Computed values

formula & symmetry & case & theory & volume [Å³ per atom] & experiment \\
\hline
TlAg5CdSe4 & Cm & - & r2SCAN+rVV10 & 23.0 & - \\
AgTe3 & Im-3m & - & r2SCAN & 28.6 & AgTe3 (R3m): volume = 28.44 Å³/atom (diffraction) \\
Sc3Ir2Si3 & Cmcm & - & r2SCAN & 16.7 & - \\
Mo4O11I2 & C2 & - & r2SCAN+rVV10 & 17.3 & - \\
Ho2ZnTiO6 & P21/m & - & PBEsol & 11.1 & - \\
CuAlCl4 & P-42c & - & r2SCAN+rVV10 & 23.4 & CuAlCl4 (Pna21): volume = 25.06 Å³/atom (293 K, diffraction) \\
LaPaO4 & R-3m & - & r2SCAN+rVV10 & 14.1 & - \\
Zr3Ga5 & Cmcm & - & r2SCAN & 17.7 & - \\
GaS & Pnnm & - & r2SCAN & 22.9 & GaS (P63/mmc): volume = 21.57 Å³/atom (diffraction) \\
Co2GaAl & Fm-3m & - & r2SCAN & 11.5 & - \\
Au2PbP2 & Cmcm & - & r2SCAN+rVV10 & 20.8 & volume = 20.64 Å³/atom (diffraction) \\
CaY2Co2 & R-3m & - & PBEsol & 25.4 & - \\
RbNbSe2 & P63/mmc & - & HSE06 & 23.7 & - \\
Mg2CdF6 & P-31m & - & r2SCAN & 12.2 & - \\
NaZr2N3 & C2/m & - & PBEsol & 12.2 & - \\
ScGa(CN2)3 & P-6c2 & - & r2SCAN & 12.3 & - \\
K5AuP2 & P63/mmc & - & r2SCAN+rVV10 & 31.6 & volume = 32.18 Å³/atom (diffraction) \\
NbSb & P63/mmc & - & r2SCAN & 21.2 & - \\
Ge2ON2 & Cmc21 & - & r2SCAN+D4 & 13.6 & volume = 13.68 Å³/atom (diffraction) \\
LuZn & Pm-3m & - & LDA & 19.3 & volume = 21.27 Å³/atom (diffraction) \\
AgPb3BiTe5 & R3m & - & r2SCAN+rVV10 & 32.2 & - \\
Sr2Bi & I4/mmm & - & r2SCAN+rVV10 & 38.7 & volume = 36.98 Å³/atom (diffraction) \\
K7Se & P4/nmm & no spin & r2SCAN & 62.2 & - \\
InCrHf2Se6 & R-3 & - & r2SCAN & 28.9 & - \\